When CrAs in P4/nmm is calculated with DFT-r2SCAN, the K_0 is 90 GPa.
When Mn2Al in I4/mmm is calculated with DFT-r2SCAN, the K_0 is 87 GPa.
We ran DFT-PBEsol on Co2Pd2Te in Fdd2 and found that its K_0 is 164 GPa.
We ran DFT-r2SCAN on Ti2VAl in Fm-3m and found that its K_0 is 120 GPa.
When Sr7Fe2Al2Ti4As2O17 in I4/mmm is calculated with DFT-r2SCAN, the K_0 is 133 GPa.
When NiFeHTeO6 in Pc is calculated with r2SCAN+U, the K_0 is 148 GPa.
We ran DFT-r2SCAN on HfTaW2 in R3m and found that its K_0 is 224 GPa.
When ZrTiCr2Ge2 in P-62m is calculated with DFT-r2SCAN, the K_0 is 123 GPa.
When Co6BeSi12 in Cm is calculated with DFT-r2SCAN, the K_0 is 182 GPa.
When V4Mo3O19 in P21/m is calculated with r2SCAN+rVV10, the K_0 is 66 GPa.
When ZnMo2O7 in P-1 is calculated with DFT-r2SCAN, the K_0 is 55 GPa.
When Ti2In in P63/mmc is calculated with DFT-PBEsol, the K_0 is 116 GPa.
When MnGa3As4 in P-43m is calculated with DFT-r2SCAN, the K_0 is 67 GPa.
We ran r2SCAN+rVV10 on suredaite (PbSnS3) and found that its K_0 is 37 GPa.
We ran r2SCAN+rVV10 on Cs2PbSn in C2/c and found that its K_0 is 12 GPa.
We ran DFT-r2SCAN on Fe2(P2O7)Cl2 in C2 and found that its K_0 is 13 GPa.
When Li3Fe2O5 in P-1 is calculated with r2SCAN+U, the K_0 is 123 GPa.
When WPt in Pmma is calculated with DFT-r2SCAN, the K_0 is 322 GPa.
When HfNb4N3 in I4/mmm is calculated with DFT-PBEsol, the K_0 is 266 GPa.
We ran DFT-r2SCAN on MnPd7Be8 in Pm-3m and found that its K_0 is 169 GPa.
When LiZn2AlTe4 in I-42m is calculated with r2SCAN+rVV10, the K_0 is 42 GPa.
We ran DFT-r2SCAN on Cd3IrO6 in P-31c and found that its K_0 is 121 GPa.
When Mn22RuB6 in Cm is calculated with DFT-r2SCAN, the K_0 is 126 GPa.
When ferroelectric orthorhombic ZrO2 is calculated with DFT-r2SCAN, the K_0 is 205 GPa. In experiments on ZrO2 (P21/c), the bulk modulus is 159 GPa (powder, 298 K, synchrotron X-ray diffraction under hydrostatic pressure).
We ran r2SCAN+rVV10 on MnSn(OH)6 in R-3 and found that its K_0 is 80 GPa.
When Y2MnNi2Ge5 in Ibam is calculated with DFT-r2SCAN, the K_0 is 100 GPa.
When LiAgSn2F10·2H2O in P1 is calculated with DFT-r2SCAN, the K_0 is 21 GPa.
We ran DFT-r2SCAN on Rh40Be19Si21 in I4/m and found that its K_0 is 254 GPa.
We ran DFT-PBEsol on Ir2TaGa in I4/mmm and found that its K_0 is 280 GPa.
When Co2Sn3Te3 in R-3 is calculated with DFT-r2SCAN, the K_0 is 80 GPa.
When Fe3ReO8 in P1 is calculated with DFT-r2SCAN, the K_0 is 29 GPa.
When Mn4AgAl3 in P4/mmm is calculated with DFT-PBEsol, the K_0 is 174 GPa.